formula & symmetry & system & method & remark & result & experiment \\
\hline
Hf3SSe2Te3 & P3m1, trigonal & -1.6% biaxial strain parallel to (0001) & rev-vdW-DF2 & - & volume 26.2 Å³/atom & - \\
B2 BaS & - & - & DD-r2SCANH & - & calculated band gap 2.82 eV & BaS (rock salt, Fm-3m): band gap = 3.78 eV (indirect) \\
CdPt4PdSb & P4/mmm, tetragonal & - & HSE06 & - & density of states within about 0.2 eV of the Fermi level 0.252 states/eV per atom & - \\
TiFe4In & F-43m & +0.8% biaxial strain in the (111) plane & PBEsol+DMFT & - & largest lasting moment of a d shell in the paramagnet 1.119 μB; largest instantaneous moment of a d shell 2.051 μB; mass enhancement of the quasiparticles 2.580 & - \\
Cu2HgSiO4 & Pmn2_1, orthorhombic & uniaxial strain ∥ [010]: -2.25%, transverse dimensions constant & HSE06 & - & calculated smallest direct gap 0.248 eV & - \\
Au2Cu3NiSn2 & Amm2, orthorhombic & - & HSE12+SOC & - & calculated band gap 0.00 eV & - \\
Ca4Ni4Cd & C2/m & - & GGA-PBEsol & without LO-TO splitting & highest zone-center phonon frequency 264 cm-1 & - \\
AuCu8 & I4/mmm, tetragonal & - & SevenNet-l3i5 (machine-learned potential) & - & elastic constant C44 58.69 GPa; Poisson's ratio (Hill average) 0.391; longitudinal speed of sound in a polycrystal 4.389 km/s; transverse speed of sound in a polycrystal 1.855 km/s; elastic Debye temperature 268.6 K & - \\
ZnMn2TiO6 & R3, rhombohedral & - & LDA & - & largest spin moment on one atom 3.880 μB & - \\
Au3Cd4 & I4/mmm, tetragonal & - & r2SCAN+D3(BJ)-ATM+SOC & - & density of states within about 0.2 eV of the Fermi level 0.307 states/eV per atom & - \\
Ir2Pb5 & C2/c, monoclinic & - & GGA-PBEsol & without LO-TO splitting & highest zone-center phonon frequency 147 cm-1 & - \\
Sn2Ge3SSe4 & R3m, rhombohedral & - & MACE-MPA-0 (machine-learned potential) & - & volume 24.8 Å³/atom & - \\
δ-Pd2Al3 & - & - & GGA-PBEsol & - & elastic constant C33 272.6 GPa; elastic constant C44 65.72 GPa; Poisson's ratio (Hill average) 0.291; longitudinal speed of sound in a polycrystal 6.113 km/s; transverse speed of sound in a polycrystal 3.317 km/s; elastic Debye temperature 439.2 K & - \\
C14H12Cl6Si2 & P-1 & at 1 GPa & PET-OMat-S+D3(BJ) (machine-learned potential) & - & volume 12.3 Å³/atom & C14H12Cl6Si2 (P-1) at ambient pressure: volume = 13.78 Å³/atom (293 K, diffraction) \\
Hf2TiSSe5 & P3m1, trigonal & +1% biaxial strain parallel to (0001) & HSE06+D3 & - & volume 24.4 Å³/atom & - \\
Ta3WAs4 & P-1, triclinic & - & LDA & doubtful: it includes the strain energy of another functional's geometry & formation energy -0.37 eV/atom & - \\